Computed values

[r2SCAN+D4] rhombohedral cuprous aluminate (CuAlO2) (R-3m): formation energy = -2.05 eV/atom
[r2SCAN] HfTi3Si4 (Pm), +1.5% biaxial strain in the (001) plane: volume = 15.6 Å³/atom
[SCAN] RuGe (P63/mmc), started as wurtzite: calculated band gap = 0.00 eV; vs measured: RuGe (B20 cubic, P213): band gap = 0.15 eV (ceramic, electrical resistivity)
[rev-vdW-DF2] monoclinic Ge7S2Se6Sn (Pm): volume = 23.4 Å³/atom
[PET-OMat-S+D3(BJ) (machine-learned potential)] hexagonal indium(III) arsenide (InAs) (P63mc), on the lattice of InSb: bulk modulus = 17 GPa; vs measured: unstrained InAs (zincblende, F-43m): bulk modulus = 60 GPa
[PBE] trigonal magnesium zinc selenide (MgZn2Se3) (P3m1): mean electron effective mass = 0.12 m_e
[PBE] tetragonal neodymium cobalt silicide (NdCo2Si3) (I4/mmm): lattice constant a = 3.976 Å, lattice constant c = 23.95 Å
[PBE] TaNbAsP (Imm2): longest distance from Ta to its first shell of neighbours = 2.616 Å
[r2SCAN] B2 RhZn: density of states within about 0.2 eV of the Fermi level = 0.601 states/eV per atom, mean Fermi velocity = 5.878 10⁵ m/s, shear modulus (Hill average) = 77.36 GPa, Young's modulus (Hill average) = 204.0 GPa, elastic constant C11 = 252.0 GPa, elastic constant C12 = 155.1 GPa
[r2SCAN] monoclinic hafnium zirconium silicide (HfZrSi3) (Cc), -3.6% biaxial strain in the (001) plane, other dimensions held (remark: doubtful): energy relative to the unstrained cell = 44.24 meV/atom
[PBEsol] Mg3BiPAs2 (P-6m2), at 1 GPa: volume = 28.5 Å³/atom
[PBE] rhombohedral CNZr2 (R-3m), +1% biaxial strain in the (0001) plane: density of states within about 0.2 eV of the Fermi level = 0.258 states/eV per atom, mean Fermi velocity = 7.984 10⁵ m/s, energy relative to the unstrained cell = 3.799 meV/atom, mean in-plane stress, positive in tension = 4.850 GPa
[MACE-MPA-0 (machine-learned potential)] half-Heusler YNiBi (F-43m): shear modulus (Hill average) = 51.53 GPa, Young's modulus (Hill average) = 131.4 GPa, elastic constant C11 = 175.7 GPa, elastic constant C12 = 58.45 GPa, elastic constant C44 = 47.27 GPa, Poisson's ratio (Hill average) = 0.275
[r2SCAN] hexagonal ruthenium boride (Ru7B3) (P63mc), -1% biaxial strain in the (10-10) plane: volume = 11.3 Å³/atom; vs measured: unstrained Ru7B3 (P63mc): volume = 11.37 Å³/atom (diffraction)
[MACE-MPA-0+D3(BJ) (machine-learned potential)] tetragonal Hg2SeTe (P-4m2): lowest optical phonon at the zone centre (negative if imaginary) = 15.25 cm⁻¹
[HSE06@PBE] wurtzite ZnSe (P63mc), +1.5% biaxial strain in the (0001) plane, other dimensions held: calculated smallest direct gap = 2.299 eV; vs measured: unstrained ZnSe (wurtzite, P63mc): band gap = 2.8 eV (0 K, direct)